| crystal | symmetry | case | functional | remark | result | lab value |
|---|---|---|---|---|---|---|
| cubic BaZrO3 | Pm-3m | -3% biaxial strain in the (110) plane, other dimensions held | HISS | - | calculated band gap 5.5 eV | unstrained BaZrO3 (perovskite, Pm-3m): band gap = 5.0 eV (powder, optical spectroscopy) |
| AlCdGaPd₅ | I4mm | - | AM05 | - | calculated band gap 0.0 eV | - |
| As₂Ba₃Ni₂O₁₂Sr | P-4m2 | - | DFT-PBEsol | - | volume 12 Å³ per atom | - |
| SSeSn₃Te | C2/m | C2 chemical order, 57% hetero-pairs | PET-OMAD-S (machine-learned potential) | - | volume 27 Å³ per atom | - |
| tantalum arsenide (TaAs) | Fm-3m | - | DFT-PBEsol | - | density of states within about 0.2 eV of the Fermi level 0.754 states/eV per atom; mean Fermi velocity 6.272 10⁵ m/s; shear modulus (Hill average) 47.28 GPa; Young's modulus (Hill average) 129.8 GPa; elastic constant C11 402.1 GPa; elastic constant C12 53.52 GPa | - |
| Ge₂N₂O | Cmc2₁ | uniaxially strained by +2% along [010] | DFT-PBEsol | - | longest distance from Ge to its first shell of neighbours 1.842 Å; mean transverse strain -0.305 % | - |
| L12 FePd₃ | Pm-3m | magnetic moments reversed on every other (111) plane | DFT (LDA) | doubtful: it includes the strain energy of another functional's geometry | energy relative to the ferromagnetic start 146.8 meV per Fe atom | - |
| CoFe₃Mn₂ | C2/m | -0.8% (001) biaxial strain | PBEsol+DMFT | - | largest lasting moment of a d shell in the paramagnet 0.852 μB; largest instantaneous moment of a d shell 2.228 μB; mass enhancement of the quasiparticles 1.944 | - |